Computed values

cubic rhenium(VI) oxide, (110) plane strained biaxially by +0.5%
functional: PBEsol
minimum optical phonon frequency ω_min at the Γ point (imaginary modes negative): 354.3 cm⁻¹

NbN (Fm-3m)
functional: r²SCAN+rVV10
cell volume per atom: 11 A^3/atom
measured: volume = 10.47 Å³/atom (diffraction)

RbLaS₂ (R3̄m, no. 166), (0001) plane strained biaxially by -1%
functional: PET-OMat-S (machine-learned potential)
E(ε) − E(0): 1.596 meV per atom
⟨σ_∥⟩ (tension positive): -0.830 GPa

In₄GaAlN₆ (P3m1, no. 156), +2% [112̄0] uniaxial strain
functional: HSE06@PBE
calculated electronic band gap: 1.3 eV

GaAlAsSb (P3m1, no. 156)
functional: PBEsol
unit-cell edge length a: 4.158 Å
unit-cell parameter c: 6.861 Å
crystallographic density D_x: 4.742 g/cc
mean nearest-neighbour distance: 2.509 Å
shortest As–neighbor distance in the first coordination shell: 2.466 Å
longest As–neighbour distance in the first coordination sphere: 2.512 Å

IrCo₃Si₄ (R3, no. 146), +2% [0001] uniaxial strain
functional: rVV10
E(ε) − E(0): 4.001 meV per atom
uniaxial normal stress (compression negative): 5.303 GPa

GeTe (germanium monotelluride), atomically thin sheet
functional: WC
calculated electronic band gap: 0.9 eV

jadeite (NaAlSi2O6) (C2/c), -1.5% biaxial strain in the (001) plane
functional: HSE06@PBE
calculated smallest direct gap: 7.661 eV

Cs₂O (cesium monoxide) (R3̄m, no. 166)
functional: LDA
remark: doubtful
directionally averaged hole effective mass (harmonic mean): 3.787 m0

TaWN₂ (P4/mmm, no. 123), with the lattice vectors of TaNbN₂
functional: LDA
calculated electronic band gap: 0.0 eV

Y2GaN3 (Cm)
functional: PBE
E_form: -1.1 eV/atom

SnGe₇Si₄ (P3m1, no. 156)
functional: PET-MAD-S 1.6 (machine-learned potential)
cell volume per atom: 23 A^3/atom

calcite-type cadmium(II) carbonate, (101̄0) plane strained biaxially by -2.4%
functional: PET-OMat-S (machine-learned potential)
cell volume per atom: 12 A^3/atom
measured: unstrained CdCO3 (R-3c): volume = 11.39 Å³/atom (diffraction)

InP (indium(III) phosphide), under biaxial strain of +2% in the (001) plane, other dimensions fixed
functional: LDA
minimum optical phonon frequency ω_min at the Γ point (imaginary modes negative): 290.1 cm⁻¹

NiBrI, atomically thin sheet
functional: WC
net spin moment: 0.7 μB per atom

GeTiCSn (P3m1, no. 156)
functional: LDA
electronic density of states near the Fermi level (within about 0.2 eV): 0.735 states/eV per atom

K₂TaSbO₆ (Fm3̄m, no. 225)
functional: PBEsol
cell volume per atom: 13 A^3/atom

CoPdNi₂Si₈ (Cm, no. 8), (001) plane strained biaxially by +0.8%
functional: PBEsol
electronic density of states near the Fermi level (within about 0.4 eV): 0.224 states/eV per atom
E(ε) − E(0): 0.916 meV per atom
⟨σ_∥⟩ (tension positive): 1.548 GPa

Cu₂O (dicopper oxide) (Pn3̄m, no. 224), +1% [111] uniaxial strain
functional: rigid-ion Morse (force field)
remark: without LO-TO splitting
ω_max(Γ): 705 cm⁻¹
measured: unstrained Cu2O (cuprite, Pn-3m): highest zone-centre phonon = 605 cm⁻¹ (single crystal, infrared reflectance with Kramers-Kronig transformation)

cubic Laves phase MgZn₂, (001) plane strained biaxially by -3%
functional: PET-OMAD-S (machine-learned potential)
E(ε) − E(0): 9.739 meV per atom
⟨σ_∥⟩ (tension positive): -3.405 GPa

Al4PN3 (P-43m)
functional: LDA
K_0: 163 GPa

YAgSTe (Pmm2, no. 25), (001) plane strained biaxially by -1%
functional: PBEsol
E(ε) − E(0): 1.658 meV per atom
⟨σ_∥⟩ (tension positive): -0.975 GPa

cubic perovskite lanthanum aluminum oxide, -2% [001] uniaxial strain
functional: PBEsol+D4
E(ε) − E(0): 4.262 meV per atom
uniaxial normal stress (compression negative): -6.549 GPa

TiSiC₂ (P6₃mc, no. 186)
functional: BLYP
remark: doubtful
direction-averaged optical dielectric constant: 12.48
direction-averaged n(0): 3.533

SnGe₂Te₃ (P3̄m1, no. 164), +1.5% [112̄0] uniaxial strain
functional: PBEsol
cell volume per atom: 28 A^3/atom

Cu (copper)
functional: r2SCAN
cell volume per atom: 11 A^3/atom
measured: volume = 11.81 Å³/atom (diffraction)

PdNiSi₂ (P2₁, no. 4)
functional: TPSS
electronic density of states near the Fermi level (within about 0.2 eV): 0.302 states/eV per atom

α-cristobalite SiO2 (P41212), at 6 GPa
functional: PBE+D3(BJ)-ATM
effective mass of electrons: 0.48 m0
measured: SiO2 (amorphous): electron mass = 0.5 m_e (film, tunnelling effective mass, thermally grown thin oxide, Fowler-Nordheim tunnelling)

Sr₂GeMnO₆ (P3̄m1, no. 164)
functional: HSE03
remark: not the ground state
largest on-site spin moment: 2.609 μ_B

NiCuAl (P3m1, no. 156)
functional: PBEsol
K_0: 150 GPa

PtSiCSn (P3m1, no. 156), (0001) plane strained biaxially by -0.75%
functional: r²SCAN+rVV10
electronic density of states near the Fermi level (within about 0.2 eV): 0.260 states/eV per atom

CuMnP (P4/nmm, no. 129), -2.4% [100] uniaxial strain
functional: PBE
calculated electronic band gap: 0.0 eV